monoclinic nickel tungsten oxide, on the r2SCAN+U structure by G0W0@HSE06 -> calculated least direct gap 4.68 eV; vs measured: NiWO4 (P2/c): smallest direct gap 3.0 eV (nanostructure, UV-Vis-NIR absorbance)
cubic ferrous disulfide by PBE -> calculated least direct gap 0.44 eV
barite (barium sulphate) by PBE -> calculated least direct gap 6.07 eV
orthorhombic corrosive sublimate (Pnma, #62) by MS2 -> calculated least direct gap 3.33 eV; vs measured: optical gap 4.45 eV (300 K, optical absorption edge)
trigonal Bi<sub>4</sub>GeTe<sub>7</sub> (P-3m1, #164) by B3LYP (remark: it relaxed far from the starting structure) -> calculated least direct gap 1.78 eV; vs measured: band gap 0.21 eV (electrical resistivity)
In2BP3O12 (P63/m) by r²SCAN0 -> calculated least direct gap 7.45 eV
alpha-selenious anhydride by r²SCANh -> calculated least direct gap 5.28 eV
anglesite (plumbous sulfate) by r²SCAN, corrected for spin-orbit coupling -> calculated least direct gap 4.37 eV
triclinic TlInP<sub>2</sub>Se<sub>6</sub> (P-1, #2), on the r2SCAN+rVV10 structure by B3LYP (remark: it relaxed far from the starting structure) -> calculated least direct gap 2.68 eV
orthorhombic CsGeB<sub>3</sub>O<sub>7</sub> (Pna2<sub>1</sub>, #33), on the r2SCAN structure by G0W0@r²SCAN -> calculated least direct gap 8.30 eV; vs measured: band gap 5.76 eV
ilmenite sodium metabismuthate, on the r2SCAN structure by LC-ωPBE -> calculated least direct gap 7.78 eV
monoclinic Bi<sub>2</sub>Hg<sub>3</sub>S<sub>2</sub>Cl<sub>8</sub> (C2/m, #12), on the r2SCAN+rVV10 structure by HSE06 with spin-orbit coupling -> calculated least direct gap 3.37 eV; vs measured: band gap 3.26 eV (optical measurement)
tetragonal CsPb2Br5 (I4/mcm), on the r2SCAN+rVV10 structure by evGW0 -> calculated least direct gap 5.20 eV
SbO2 (Pna21) by r²SCAN, corrected for spin-orbit coupling -> calculated least direct gap 2.64 eV; vs measured: band gap 3.26 eV (powder, UV-vis absorption at room temperature)
orthorhombic calcium metastannate (Pnma, #62) by optB88-vdW -> calculated least direct gap 2.56 eV
xenotime yttrium(III) phosphate by r²SCANh -> calculated least direct gap 7.78 eV; vs measured: band gap 8.1 eV